First-principles data

monoclinic Ag2CuAl (space group P2/m)
functional: DFT-PBEsol
formation energy: -0.04 eV/atom

tetragonal Mg2LiNi (space group P4/mmm)
functional: DFT-HSE06
remark: doubtful: it includes the strain energy of another functional's geometry
formation energy: -0.05 eV/atom

trigonal ordered GeS0.5Se1.25Te0.25 (space group P3m1)
functional: BEEF-vdW
formation energy: -0.09 eV/atom

hexagonal ReIr3 (space group P63/mmc)
functional: OFR2
remark: doubtful: it includes the strain energy of another functional's geometry
formation energy: -0.13 eV/atom

NaCl-type beryllium sulfide
functional: RPA@r2SCAN
formation energy: -0.78 eV/atom
measured: BeS (F-43m): formation enthalpy -233 kJ/mol, or -1.21 eV/atom (298 K, thermochemical tables)

monoclinic calcium chloride iodide (space group C2/m)
functional: r2SCAN+D3(BJ)
formation energy: -2.44 eV/atom

Mg2CdZn3Te6 (space group P3m1)
functional: DFT-PBEsol
formation energy: -0.52 eV/atom

monoclinic Sr2Sb2O2S3 (space group C2/m)
functional: DFT (LDA)
remark: doubtful: it includes the strain energy of another functional's geometry
formation energy: -1.75 eV/atom

Na2BaSiS4 (space group I-42m)
functional: mBEEF
formation energy: -1.53 eV/atom

trigonal MnFe2Hf3Sb6 (space group P-31m)
functional: DFT-HSE06
formation energy: -0.02 eV/atom

triclinic AgAl5 (space group P1)
functional: MACE-MPA-0 (machine-learned potential)
formation energy: 0.03 eV/atom

trigonal NaSrRhF6 (space group P312)
functional: PET-MAD-S 1.6 (machine-learned potential)
formation energy: -2.93 eV/atom

cubic Sr3CdS4 (space group Pm-3m)
functional: rev-vdW-DF2
formation energy: -1.89 eV/atom

tetragonal ordered Mg0.25Hg0.25Zn0.5Te (space group I-4)
functional: DFT-PBEsol
formation energy: -0.43 eV/atom

hexagonal Zr3PtGa5 (space group P-62m)
functional: rev-vdW-DF2
formation energy: -0.66 eV/atom

cubic Ir2CuAl (space group Fm-3m)
functional: RPA@PBEsol
remark: doubtful: it includes the strain energy of another functional's geometry
formation energy: -0.36 eV/atom

rhombohedral zinc indium sulfide (space group R3m)
functional: r2SCAN+D3(BJ)
formation energy: -0.83 eV/atom

ReSn4 (space group I4/mmm)
functional: optB86b-vdW
remark: doubtful: it includes the strain energy of another functional's geometry
formation energy: 0.22 eV/atom

tetragonal ZrNbSn (space group I4/mmm)
functional: DFT-HSE06
formation energy: -0.51 eV/atom

monoclinic Sn7Ge6PbSi2 (space group Pm)
functional: DFT-PBEsol
formation energy: 0.11 eV/atom

cubic ZrAgZn2 (space group Fm-3m)
functional: DFT-HSE06
formation energy: -0.16 eV/atom

orthorhombic BeHgS2 (space group Pmc21)
functional: r2SCAN+D4
formation energy: -0.73 eV/atom

tetragonal InTiPt6 (space group P4/mmm)
functional: DFT-r2SCAN
formation energy: -0.73 eV/atom

hexagonal Zr6RuIn2 (space group P-62m)
functional: DFT-r2SCAN
formation energy: -0.37 eV/atom